[r2SCAN0] Ag₂Rb₂SeTe (space group P6̄m2), on the lattice of K2Ag2SeTe: theoretical energy gap = 1.9 eV
[PBEsol] CNNbTa (space group Pmm2): lowest zone-center optical phonon frequency (negative if imaginary) = 166.9 cm-1, total EPC strength λ = 0.421, 300 K electron mean free path = 5.315 nm
[PET-OMat-S (machine-learned potential)] AlMg₄Pd (space group I422): atomic volume = 20 A^3/atom
[PET-OMAD-S+D3(BJ) (machine-learned potential)] scheelite-type O₄SiZr, +1.6% biaxial strain in the (001) plane: E_strain = 7.407 meV per atom, mean in-plane stress σ_∥ (positive = tensile) = 7.574 GPa
[LDA] B2Se2ClF (space group Amm2): hole effective mass (harmonic mean over directions) = 0.689 m0, enthalpy of mixing ΔH_mix from the Amm2 end members BSeF and BSeCl = 1.245 meV per atom
[PET-OMat-S (machine-learned potential)] MoNbPt₆ (space group P6̄m2): S-wave velocity of the polycrystalline material = 2.256 km s⁻¹, Θ_D (elastic) = 300.7 K
[v2-sregTM] C₄SiTaZr₂ (space group P3m1), +3% biaxial strain in the (11-20) plane, other dimensions held: average DOS within approximately ±0.2 eV of the Fermi level = 0.428 states/eV per atom
[HSE06] O₄PbSr₂ (space group I4/mmm), on the lattice of Sr2GeO4: theoretical lowest direct bandgap = 4.982 eV [measured: O4PbSr2 (Pbam): optical gap 1.75 eV (roughly, at room temperature, by diffuse reflectance, on a powder)]
[LDA] CdS₂Zn (space group P3m1): theoretical energy gap = 1.1 eV
[HSE06] sinoite (N₂OSi₂), -4.5% biaxial strain in the (010) plane, other dimensions held: theoretical lowest direct bandgap = 7.601 eV
[HISS] zinc-blende BeO (remark: without LO-TO splitting): highest optical phonon frequency at Γ = 743 cm-1 [measured: BeO (bromellite, P63mc): highest zone-centre phonon 1097 cm⁻¹ (Raman)]
[SevenNet-l3i5 (machine-learned potential)] GaLa₂Pt (space group Amm2): lowest zone-center optical phonon frequency (negative if imaginary) = 54.59 cm-1